Pb2TiSnO6 (space group P4mm) (-1% uniaxial strain along [110]) was studied in PBEsol0, where its calculated smallest direct gap equals 4.045 eV. K2ClBr (space group R-3m) (+1% biaxial strain in the (0001) plane, other dimensions held) was studied in HSE06@PBE, where its calculated smallest direct gap equals 5.666 eV. ilmenite-type ZnSnO₃ (space group R3̄) was studied in PBEsol, where its calculated band gap equals 1.39 eV. In the lab, it shows a band gap of 3.7 eV (powder, optical absorption). Within PET-MAD-S 1.6+D3(BJ) (machine-learned potential), wurtzite GaSb (space group P63mc) is found to have a volume of 28.4 Å³/atom. body-centered cubic Mo was studied in PET-OMAD-S (machine-learned potential), where its bulk modulus equals 259 GPa. As measured, Mo (Im-3m) has a bulk modulus of 272 GPa. hexagonal ZrSeTe (space group P6̄m2) (uniaxial strain ε = -1% along [112̄0]) was studied in LDA (remark: doubtful), where its density of states within about 0.2 eV of the Fermi level equals 0.405 states/eV per atom. Within r2SCAN, rhombohedral GaAl₂B₂N₅ (space group R3m) is found to have a hole mass (harmonic mean over directions) of 0.654 m_e. Within RPBE, orthorhombic FeCoPtNi (space group Pmmm) (ε = +1.5% along [010], all other strain components zero) is found to have a calculated band gap of 0.00 eV. defect chalcopyrite CdAl₂Te₄ (uniaxial strain ε = +2% along [100]) was studied in PBE, where its energy relative to the unstrained cell equals 1.148 meV/atom and its uniaxial stress, positive in tension equals 0.558 GPa. Within GW (G₀W₀@LDA), t-ZrO₂ (sheared by +3.38% between the [110] and [001] axes) is found to have a calculated smallest direct gap of 5.908 eV. Experimentally, ZrO2 (tetragonal, P42/nmc) has a smallest direct gap of 5.87 eV (film, nanostructure, 5 nm layers in Al2O3 nanolaminate, Al2O3 absorption subtracted, optical transmission and reflection). Within r2SCAN, tetragonal SrPd₂As₂ (space group I4/mmm) (under an applied pressure of 4 GPa) (remark: without LO-TO splitting) is found to have a highest zone-center phonon of 229 cm-1. Within PBE, monoclinic FeNbTe₃ (space group P2₁/m) (collinear AFM, moments changing sign from one (010) plane to the next) is found to have a density of states within about 0.2 eV of the Fermi level of 0.500 states/eV per atom and a largest spin moment on one atom of 2.326 μB.